## zinc-blende GaP (F-43m), -1.5% biaxial strain in the (001) plane
PBE+rVV10L results
calculated energy band gap: 1.40 eV
lab value: unstrained GaP (zincblende, F-43m): band gap = 2.25 eV (300 K)

## InAlP2 (P-4m2), -1.6% uniaxial strain along [110]
HSE06 results
calculated energy band gap: 2.13 eV
lab value: In0.5Al0.5P (zincblende random alloy, F-43m): smallest direct gap = 2.6 eV (film, low-temperature optical absorption)

## AlIn3N4 (P-43m)
PBE0@PBE results
calculated energy band gap: 2.13 eV

## TiSiC2 (P3m1)
revPBE results
calculated energy band gap: 1.08 eV